Calculated properties

hybrid DFT (HSE06) predicts that rhombohedral SrMg2Sb2O8 in R-3, No. 148 has an electron effective mass m* of 0.39 m_e.

SevenNet-l3i5 (machine-learned potential) predicts that rhombohedral KCdN3O6 in R3, No. 146 has a cell volume per atom of 14.7 A^3/atom. In experiments on it, the volume is 13.80 Å³/atom (diffraction).

DFT (r2SCAN) predicts that rhombohedral AlInS2 in R-3m, No. 166 (lattice fixed to that of ScInS2) has a stiffness matrix element C44 of 15.66 GPa, a Poisson's ratio (Voigt–Reuss–Hill average) of 0.296, a longitudinal acoustic velocity (polycrystalline average) of 4.147 km s⁻¹, a transverse sound velocity v_t of the polycrystalline aggregate of 2.232 km s⁻¹ and a Debye characteristic temperature from elastic data of 262.0 K.

EAM (force field) gives rhombohedral PtAg in R-3m, No. 166 (+1% equibiaxial strain in (0001), other strain components zero) a strain energy of 3.837 meV atom⁻¹ and a mean in-plane stress (negative in compression) of 3.756 GPa.